In experiments on ZnS (F-43m), the volume is 19.78 Å³/atom (diffraction). r²SCAN+D3(BJ)-ATM gives cubic zinc monosulfide a V/N of 19.3 Å³ per atom.
GGA-PBEsol gives CuAl2PS2 (I-4m2) a V/N of 18.8 Å³ per atom.
GGA-PBEsol predicts that Sc2InAl (P4/mmm) has a V/N of 20.2 Å³ per atom.
LDA gives rhombohedral Mo$_{3}$C$_{2}$ (R$\bar{3}$c) a V/N of 11.4 Å³ per atom.
In experiments on unstrained AlCu (C2/m), the volume is 14.03 Å³/atom (diffraction). LDA gives AlCu (P6/mmm) (-1.2% uniaxial strain along [1-100]) a V/N of 14.4 Å³ per atom.
vdW-DF-cx predicts that trigonal Hf$_{2}$TiO$_{6}$ (P$\bar{3}$m1) has a V/N of 13.2 Å³ per atom.
r²SCAN gives hexagonal PtCu$_{5}$ (P$\bar{6}$2m) a V/N of 12.2 Å³ per atom.
LDA predicts that orthorhombic Ca$_{2}$SnSe$_{2}$S (Imm2) (+2.25% biaxial strain in the (001) plane) has a V/N of 25.1 Å³ per atom.
HSE12 gives tetragonal strontium disulfide (SrS$_{2}$) (I4/mcm) (at 3 GPa) a V/N of 22.7 Å³ per atom.
r²SCAN gives rhombohedral Pb$_{3}$GeO$_{6}$ (R$\bar{3}$) a V/N of 13.2 Å³ per atom.
PET-OMat-S (machine-learned potential) predicts that monoclinic TaPt$_{5}$ (P2/m) has a V/N of 15.8 Å³ per atom.
LDA predicts that monoclinic Y$_{2}$SnSe$_{4}$ (C2/m) has a V/N of 27.8 Å³ per atom.
HSE gives rhombohedral La$_{2}$AlInO$_{6}$ (R$\bar{3}$) a V/N of 12.4 Å³ per atom.
r²SCAN+D3(BJ) predicts that monoclinic In$_{3}$GaSe$_{3}$S (Cm) (+0.5% uniaxial strain along [001]) has a V/N of 27.6 Å³ per atom.
LDA predicts that cubic TiMoNiAl (F$\bar{4}$3m) has a V/N of 13.4 Å³ per atom.
GGA-PBEsol gives ZrRu2Sn (Fm-3m) (-1% biaxial strain in the (001) plane) a V/N of 16.2 Å³ per atom.
CHGNet 0.3.0 (machine-learned potential) predicts that TiVMo2O6 (R3) (remark: doubtful: it relaxed to a cell whose proportions differ from the given one's by over 8%) has a V/N of 11.8 Å³ per atom.
r²SCAN+SOC gives Y6C2NO3 (C2/m) (at 2 GPa) a V/N of 14.7 Å³ per atom.
optPBE-vdW gives triclinic Au$_{2}$HPS$_{4}$ (P1) a V/N of 23.5 Å³ per atom.
LDA gives rhombohedral MgAgCl$_{3}$ (R$\bar{3}$) (+4.5% biaxial strain in the (0001) plane) a V/N of 21.1 Å³ per atom.
HSE predicts that Hg2Zn2Se3Te (C2) has a V/N of 27.5 Å³ per atom.
PET-MAD-S 1.6 (machine-learned potential) gives triclinic Li$_{2}$InAlSeS$_{3}$ (P1) (-1.6% biaxial strain in the (001) plane) a V/N of 21.8 Å³ per atom.
GGA-PBEsol predicts that tetragonal Al$_{4}$C$_{2}$SSe (I$\bar{4}$) has a V/N of 15.8 Å³ per atom.
WC gives tetragonal Hf$_{4}$ZnP (I422) a V/N of 18.1 Å³ per atom.
PET-OMAD-S (machine-learned potential) gives orthorhombic Sn$_{2}$SiC$_{3}$ (Imm2) a V/N of 13.8 Å³ per atom.
HSE gives tetragonal Ti$_{2}$ZnGa (P4/mmm) a V/N of 15.4 Å³ per atom.
HSE gives orthorhombic NaLi$_{2}$Se$_{3}$S$_{6}$ (Imm2) a V/N of 22.1 Å³ per atom.
LDA predicts that Rh3Cd (P63/mmc) has a V/N of 14.4 Å³ per atom.
HSE gives KPH2 (Imm2) a V/N of 20.8 Å³ per atom.
sX-LDA predicts that trigonal Bi$_{4}$P$_{2}$S$_{3}$ (P$\bar{3}$m1) has a V/N of 24.8 Å³ per atom.
Experiment gives AgGaO2 (Pna21) a volume of 13.59 Å³/atom (293 K, diffraction). GGA-PBEsol gives delafossite silver gallate (R$\bar{3}$m) a V/N of 11.9 Å³ per atom.
When unstrained TiCu (P4/nmm) is measured, the volume is 14.22 Å³/atom (diffraction). LDA predicts that gamma-TiCu (P4/nmm) (+2.4% biaxial strain in the (100) plane) has a V/N of 13.5 Å³ per atom.